- Sb$_2$SeTe$_2$ in No. 160: MACE-MPA-0+D3(BJ) (machine-learned potential) mean atomic volume 29.5 Å^3/atom; vs experiment: Sb2SeTe2 (R-3m): volume 30.32 Å³/atom (302 K, diffraction)
- Ca$_2$WMoO$_8$ in No. 5, point defect $\mathrm{N_{O}}$ (site 1 of 4), x_N = 6.25%: PBE a 11.47 Å, lattice constant b 6.592 Å, unit-cell edge length c 4.975 Å, avg. dopant–NN distance 1.849 Å, relative change in volume per atom 1.320 %
- TiMoSi$_2$, slab cut parallel to the (100) plane, thickness ≈ 8 Å, indices referred to the ordered cell, Ta substituted for the outermost Ti: PBE+rVV10L work function φ 4.55 eV
- Co$_2$AgCu in No. 99: MACE-MPA-0 (machine-learned potential) stiffness matrix element C44 69.95 GPa, polycrystalline Poisson's ratio ν (Hill average) 0.334, longitudinal acoustic velocity (polycrystalline average) 4.486 km/s, polycrystalline shear wave velocity 2.241 km/s, θ$_D$ from the mean sound velocity 317.2 K
- hafnium oxide (HfO$_2$) in No. 61: r²SCAN a 5.138 Å, lattice constant b 5.269 Å, unit-cell edge length c 10.10 Å, calculated density 10.23 g/cm^3, mean nearest-neighbour distance 2.084 Å, minimum nearest-neighbour distance 2.043 Å; vs experiment: a = 5.06, b = 10.017, c = 5.228 Å (diffraction, on the paper's own axes); HfO2 (phase not stated): density 10.2 g/cm³
- In$_3$PAsSb(11$\bar{2}$0) slab in No. 156, film thickness 4.4 Å: PBEsol E$_{surf}$ 0.41 J/m²
- zinc-blende cadmium selenide(110) slab in No. 216, film thickness 11.0 Å: HSEsol E$_{vac}$ − E$_{CBM}$ 4.33 eV; vs experiment: CdSe (wurtzite, P63mc): electron affinity 4.95 eV (300 K)
- LaGa$_2$, slab cut parallel to the (11$\bar{2}$0) plane, approx. thickness 8 Å, Ge instead of the outermost Ga: PBEsol work function φ 3.88 eV
- Tl$_2$ClBr(11$\bar{2}$0) slab in No. 166, film thickness 9.1 Å: PBE E$_{vac}$ − E$_{CBM}$ 2.52 eV
- MgZn$_3$S$_2$Se$_2$(11$\bar{2}$0) slab in No. 156, film thickness 4.0 Å: PBE E$_{vac}$ − E$_{CBM}$ 3.28 eV
- La2Ni2In in P4/mbm, (100) surface, 7.5 Å film: PBE work function φ 2.55 eV
- Ga$_3$As$_2$P(100) slab in No. 119, film thickness 4.0 Å: LDA E$_{vac}$ − E$_{CBM}$ 3.95 eV
- pyrolusite (manganese dioxide), (100) facet, film thickness 11.1 Å: SevenNet-0 (machine-learned potential) (remark: not the ground state) E$_{surf}$ 0.95 J/m²
- zirconia (ZrO$_2$) in No. 29, (100) facet, film thickness 5.3 Å: rigid-ion Morse (force field) (remark: doubtful: the cells may differ in a second way, such as a distortion that only some of them made, so their differences needn't come from the stated change) E$_{surf}$ 2.42 J/m²; vs experiment: ZrO2 (phase not stated): mean surface energy 0.6 J/m²
- MoW$_2$Sn$_6$ in No. 21: PBE (remark: doubtful: it includes the strain energy of another functional's geometry) MoSn$_2$–WSn$_2$ mixing energy (P6222 endmembers as reference) -2.774 meV/atom
- BiSb$_3$Se$_2$Te$_4$ in No. 1, neutral point defect $\mathrm{V_{Te}}$ (site 1 of 4), supercell size: 30 atoms: HSE06@PBE (remark: doubtful: the step to a band edge, which was taken from another method's bands, may not hold here) calculated largest spacing between adjacent energy levels near the Fermi level 0.308 eV, calculated E$_{LUMO}$ − E$_{HOMO}$ 0.308 eV
- alpha-molybdenum digermanide, point defect $\mathrm{W_{Mo}}$, x_W = 25%: rSCAN electronic DOS in a window of about ±0.4 eV centered on the Fermi energy 0.121 states/eV per atom
- Sb4Se5S, sheet: LDA formation energy -0.20 eV per atom
- PdPtGe$_2$(100) slab in No. 31, film thickness 3.6 Å: PBE calculated bandgap energy 0.00 eV
- InSbSe$_3$ in No. 160, ultrathin sheet, 2-layer slab: LDA (remark: doubtful) E$_{vac}$ − E$_{CBM}$ 4.53 eV
- cubic barium stannate, point defect $\mathrm{Sb_{Sn}}$, 1-in-8 replacement: WC (remark: doubtful: it includes the strain energy of another functional's geometry) substitution energy E$_{sub}$ 0.92 eV
- MgZnO$_2$(110) slab in No. 123, film thickness 4.3 Å: vdW-DF-C09 ionisation energy 4.64 eV
- WMo, (001) film, about 10 Å thick ({211} on the underlying cubic axes), with V for the outermost W: PBEsol electronic DOS in a window of about ±0.2 eV centered on the Fermi energy 0.893 states/eV per atom
- lithium bismuthate (LiBiO$_3$) in No. 148: PBE (remark: doubtful) total (electronic + ionic) dielectric constant 15.1